According to PBEsol+D3(BJ), alpha-quartz silica in P3_221, #154 (-1.5% biaxial strain in the (0001) plane) has an energy relative to the unstrained cell of 1.871 meV/atom and a mean in-plane stress, positive in tension of -1.368 GPa.

According to HSE, Sr2HfTiO6 in P4mm, #99 (remark: doubtful: it includes the strain energy of another functional's geometry) has an energy relative to the P4/mmm structure of 0.03 meV/atom.

According to GFN1-xTB (tight binding), InGaP2 in P3m1, #156 (+5.4% shear strain between [1-100] and [11-20]) (remark: without LO-TO splitting) has a highest zone-center phonon of 343 cm⁻¹. In the lab, unstrained InGaP2 (alloy, F-43m) shows a highest zone-centre phonon of 372 cm⁻¹ (infrared transmission).

At the r2SCANh level, Li2VO3 in Cc, #9 (spins alternating (001) planes) shows a calculated band gap of 2.1 eV.